formula & symmetry & functional & B$_{0}$ [GPa] & lab value \\
\hline
titanite-type CaSi$_{2}$O$_{5}$ & C2/c & PBEsol, Reuss's bound at 300 K, on the crystal relaxed again in that & 158 & bulk modulus 178.2 GPa (single crystal, single-crystal X-ray diffraction to 5.9 GPa) \\
Mg$_{10}$Si$_{3}$O$_{14}$(OH)$_{4}$ & Pnn2 & revPBE & 127 & Mg10Si3O14(OH)4 (superhydrous phase B, Pnnm): bulk modulus 142.6 GPa (300 K, pressure derivative 5.8, quartz pressure standard, diamond anvil cell compression) \\
strontianite (SrCO$_{3}$) & Pnma & MS2, Reuss's bound, as under hydrostatic pressure & 60 & bulk modulus 58 GPa (strontianite, isothermal, pressure derivative assumed 4, DAC compression) \\
PbFeO(BO$_{3}$) & Pnma & BEEF-vdW, Reuss's bound, as under hydrostatic pressure & 34 & - \\